Simulation summary

ZrTaSiSn (space group #156) by OFR2 -> electronic DOS in a window of about ±0.4 eV centered on the Fermi energy 0.498 states/eV per atom
HfSn2S5Se (space group #8) by vdW-DF-cx -> calculated minimum direct band gap 0.910 eV
Ir4HgGa3 (space group #123) by PET-MAD-S 1.6 (machine-learned potential) (remark: without LO-TO splitting) -> maximum zone-center phonon frequency (no LO-TO splitting) 233 cm-1
LiMgSeH (space group #166) by r²SCAN -> formation energy from the elements -0.88 eV/atom
PuCoC2 (space group #38), +2.25% (001) biaxial strain by r²SCAN (remark: doubtful; without LO-TO splitting) -> maximum zone-center phonon frequency (no LO-TO splitting) 1248 cm-1
KBiNb2O6 (space group #121) by r²SCAN -> crystal density 6.789 g/cm3, avg. NN distance rNN 2.148 Å, a-axis length 5.656 Å, lattice constant c 8.101 Å, mean Bi-site bond distance (CN = 4) 2.579 Å
Mo5CoPd3Pt (space group Pmm2) by r²SCAN -> electronic DOS in a window of about ±0.2 eV centered on the Fermi energy 0.811 states/eV per atom, spin polarization P close to the Fermi level 8.81 %, highest spin magnetic moment among all atomic sites 1.556 μ_B
Sc5Ag4Al (space group #123) by PET-OMat-S (machine-learned potential) -> lowest optical-branch frequency at the BZ center (negative for an imaginary mode) 51.95 cm-1
Ru4Rh2NiAl7 (space group #12), under 12 GPa by r²SCAN -> electronic DOS in a window of about ±0.4 eV centered on the Fermi energy 0.265 states/eV per atom
GaAl2P3 (space group Cc), +2% uniaxial strain along [100], other dimensions held by LDA -> calculated minimum direct band gap 1.830 eV
WSSe (space group P-6m2), +0.5% biaxial strain in the (0001) plane by optB88-vdW -> calculated minimum direct band gap 0.760 eV [measured: WSSe (alloy, P63/mmc): optical gap 1.77 eV (1 layer, micro-photoluminescence peak)]
lithium aluminum diselenide (space group #140) by PET-MAD-S 1.6 (machine-learned potential) (remark: without LO-TO splitting) -> maximum zone-center phonon frequency (no LO-TO splitting) 421 cm-1
CuAl2SbSe2 (space group #119) by PBEsol -> formation energy from the elements -0.38 eV/atom
ordered Ba0.8Ca0.2Te (space group #166) by PET-OMat-S (machine-learned potential) -> arithmetic mean of the Voigt and Reuss shear moduli 16.80 GPa, Young's modulus (Voigt–Reuss–Hill average) 42.33 GPa, elastic stiffness constant C11 49.52 GPa, elastic stiffness constant C12 16.51 GPa, elastic stiffness constant C13 21.55 GPa, elastic stiffness constant C33 46.32 GPa
Sc4Mn4PbSi3 (space group #107), AFM, alternating (101) planes by r²SCAN -> electronic DOS in a window of about ±0.4 eV centered on the Fermi energy 0.649 states/eV per atom, highest spin magnetic moment among all atomic sites 2.341 μ_B
MgIn2SeSTe2 (space group #7) by LDA (remark: doubtful: it includes the strain energy of another functional's geometry) -> formation energy from the elements -0.57 eV/atom
Rh5Al3 (space group #65), lattice fixed to that of Pd5Al3 by r²SCAN -> electronic DOS in a window of about ±0.2 eV centered on the Fermi energy 0.751 states/eV per atom
MnNbGaC (space group P-6m2) by r²SCAN -> crystal density 7.186 g/cm3, avg. NN distance rNN 2.260 Å, a-axis length 3.077 Å, lattice constant c 12.94 Å, mean Mn-site bond distance (CN = 3) 2.070 Å
Ti2Fe3Al (space group #123), uniaxial strain ε = +3% along [001] by PET-OMat-S (machine-learned potential) -> volume 12.7 Å3/atom
copper cadmium germanium sulfide (space group #31), under 12 GPa by HSE06 -> a-axis length 7.451 Å, b-axis lattice constant 6.249 Å, lattice constant c 6.097 Å, crystal density 5.152 g/cm3, avg. NN distance rNN 2.215 Å, mean Cd-site bond distance (CN = 4) 2.457 Å [measured: Cu2CdGeS4 (orthorhombic wurtzite-like, Pmn21): a = 7.702, b = 6.549, c = 6.293 Å (diffraction, on the paper's own axes); Cu2CdGeS4 (orthorhombic, Pmn21) at ambient pressure: density 4.6 g/cm³ (calculated from X-ray cell)]
CrGa (space group #119) by r²SCAN -> electronic DOS in a window of about ±0.4 eV centered on the Fermi energy 0.511 states/eV per atom, highest spin magnetic moment among all atomic sites 3.291 μ_B
InBi4Se7 (space group P-3m1) by rVV10 -> lowest optical-branch frequency at the BZ center (negative for an imaginary mode) 18.09 cm-1
Ta7Mo (space group #123), +2% (001) biaxial strain, out-of-plane dimension fixed by r²SCAN -> avg. NN distance rNN 2.872 Å, shortest bond length from Ta to its first coordination sphere 2.861 Å, maximum first-shell Ta–neighbour separation r_max 3.370 Å
palladous bromide (space group #205) by r²SCAN -> calculated band gap 0.00 eV